| Compound | Space group | Case | Method | Remark | Result | expt. |
|---|---|---|---|---|---|---|
| Ni3Ti-type Pd3Ti | - | - | DFT (PBE) | - | formation energy -0.65 eV per atom | formation enthalpy -260 kJ/mol (powder, direct synthesis calorimetry) |
| yttrium nickel borocarbide | No. 139 | - | vdW-DF-cx | - | formation energy -0.57 eV per atom | - |
| monoclinic KYbW | - | - | vdW-DF-cx | - | a-axis lattice constant 10.603 Å; lattice constant b 10.290 Å; c lattice constant 7.472 Å; lattice angle β 130.52 degrees | - |
| cubic perovskite rubidium cobalt fluoride | - | - | RPBE | - | volume per atom 15.5 Å³/atom | - |
| rhodium metal | No. 225 | - | BEEF-vdW | - | c33 375 GPa; c44 172 GPa; c66 172 GPa | C44 184 GPa (fcc, 300 K) |
| tin hypothiodiphosphate | No. 7 | - | r2SCAN meta-GGA | - | volume per atom 24.7 Å³/atom | volume 22.86 Å³/atom (diffraction) |
| δ-MoN | P63mc | - | PBE0 | - | volume per atom 9.8 Å³/atom | volume 10.01 Å³/atom (diffraction) |
| hexagonal La2O3 | P-3m1 | - | r2SCAN, Reuss's bound, as under hydrostatic pressure | - | bulk elastic modulus 116 GPa | bulk modulus 113 GPa (powder, high-pressure equation of state) |
| ilmenite NiTiO3 | R-3 | on the r2SCAN+U structure | G₀W₀@r2SCAN+U | - | theoretical lowest direct bandgap 4.32 eV | - |
| triiron silicide | No. 225 | - | optB88-vdW | - | total magnetic moment per atom 1.24 μB/atom | net moment 1.2 μB/atom (roughly) |
| niobium pentaiodide | No. 2 | - | DFT-LDA | - | volume per atom 34.7 Å³/atom | volume 37.95 Å³/atom (diffraction) |
| zircon-type scandium orthophosphate | - | - | r2SCAN+D3 | the highest of several in any direction | LO(Γ) frequency 1210 cm⁻¹ | - |
| Eu3S9Sb4 | No. 62 | - | r2SCAN0 | - | theoretical bandgap 1.74 eV | - |
| AlCTa2 MAX phase | No. 194 | - | r2SCAN+rVV10 | without LO-TO splitting | highest-frequency Γ mode without LO–TO splitting 673 cm⁻¹ | - |
| alpha-molybdenum disilicide | - | - | r2SCAN, at 300 K with vibrations | - | volume per atom 13.5 Å³/atom | volume 13.42 Å³/atom (diffraction) |
| C15 LaPt2 | Fd-3m | - | r2SCAN+D4 | - | formation energy -1.15 eV per atom | - |